Computed values

Calculations on rutile germanium dioxide with an optimally tuned hybrid with spin-orbit coupling yield a calculated VBM–CBM gap of 4.6 eV. As measured, it has a band gap of 4.68 eV (rutile, 10 K, optical absorption).
With r2SCAN, we obtain for MoCrB2 (Amm2) a formation energy from the elements of -0.4 eV/atom.
Calculations on Ag16RhSn7Se16S8 (Pm) with r2SCAN+rVV10 yield a mass per unit volume of 5.72 g/cm3, an energy above the lowest-energy combination of other phases of 81 meV atom⁻¹, a cohesive energy of 3.33 eV/atom and a density of states at the Fermi level of 0.21 per eV per atom.
Calculations on SrInAlSe4 (P4/nbm) with r2SCAN+rVV10, without spin-orbit coupling, averaged at 300 K, over all directions yield a direction-averaged hole mass of 0.97 m_0.